Computed values

Q: What does r2SCAN+rVV10 give for SnGe3Te4 (R3m)?
A: The rigidity modulus is 24.1 GPa, the Young's modulus E is 58.6 GPa, the Poisson's ratio is 0.22, the volumetric mass density is 6.10 g/cc, the bulk modulus of elasticity is 31.6 GPa and the universal anisotropy index A^U is 3.0.
Experimentally, SnGe3Te4 (alloy, R3m) has a shear modulus of 16.5 GPa (resonant ultrasound spectroscopy at room temperature), a Young's modulus of 42.9 GPa (resonant ultrasound spectroscopy at room temperature), a Poisson's ratio of 0.29 (resonant ultrasound spectroscopy at room temperature) and a bulk modulus of 34 GPa (resonant ultrasound spectroscopy at room temperature).

Task: estimate the r2SCAN meta-GGA result for CaLaGa3 (Cmcm).
Answer: real part of the relative permittivity at 633 nm 5.5 and ε″(633 nm) 19

Task: estimate the r2SCAN meta-GGA result for tetragonal Sc₂MgSiC (#123).
Answer: Sc-site V_zz -12.3 ×10²¹ V/m², η_Q(Sc) 0.09, Sc quadrupolar coupling constant C_Q (absolute value) 65.4 MHz, highest nuclear quadrupole resonance frequency of scandium 14.0 MHz, Mg-site V_zz -5.09 ×10²¹ V/m² and η_Q(Mg) 0.00

Task: estimate the r2SCAN meta-GGA result for Sc2Au2Zn (P4/mbm).
Answer: volume 19.4 Å^3/atom

Task: estimate the r2SCAN+rVV10 result for monoclinic Zr₂Se₃S₃ (#6).
Answer: number of 4d electrons per zirconium atom in filled states 2.8, number of 4p electrons per selenium atom in filled states 4.4, normalized first moment of the occupied Se 4p projected density of states about the VBM -2.75 eV, number of 3p electrons per sulfur atom in filled states 4.3 and normalized first moment of the occupied S 3p projected density of states about the VBM -3.64 eV

Q: What does r2SCAN + SOC give for monoclinic Zr₂O(AsO₄)₂ (#12)?
A: The spin splitting of the valence band is 0.00 meV, the coefficient α of the SOC-induced valence-band spin splitting is 0.00 eV Å, the spin-splitting energy ΔE (CB) is 0.00 meV and the conduction-band spin-splitting coefficient α is 0.00 eV Å.

Task: estimate the r2SCAN meta-GGA result for monoclinic Ba₂CaTaO₆ (#12).
Answer: ρ × λ (worst axis) 49.4 ×10⁻¹⁶ Ω m² and current spin polarisation P -100 %

Q: What does r2SCAN meta-GGA give for monoclinic SrY₂Ni₄Ga₂ (#12)?
A: The number of 4p electrons per gallium atom in filled states is 2.8 and the DOS-weighted average of E − E_F over occupied Ga 4p states is -2.69 eV.

Task: estimate the r2SCAN meta-GGA result for cubic Sc₄Rh₇P₆ (#229).
Answer: reflectivity at 450 nm 47 %, reflectivity at 550 nm 53 %, reflectivity at 633 nm 44 % and reflectivity at 650 nm 47 %

Q: What does r2SCAN+rVV10 give for orthorhombic KNaAs₃ (#69)?
A: The K-site V_zz is 1.03 ×10²¹ V/m², the η_Q(K) is 0.88, the K quadrupolar coupling constant C_Q (absolute value) is 1.51 MHz, the highest nuclear quadrupole resonance frequency of potassium is 0.846 MHz, the Na-site V_zz is 0.54 ×10²¹ V/m² and the η_Q(Na) is 0.04.

Q: What does r2SCAN meta-GGA give for monoclinic Mn₂Co₂Al₇ (#12)?
A: The net magnetization is 0.00 μB per atom.

Task: estimate the r2SCAN meta-GGA result for tetragonal NiIrIn₂ (#123).
Answer: reflectivity at 450 nm 44 %, reflectivity at 550 nm 41 %, reflectivity at 633 nm 46 % and reflectivity at 650 nm 47 %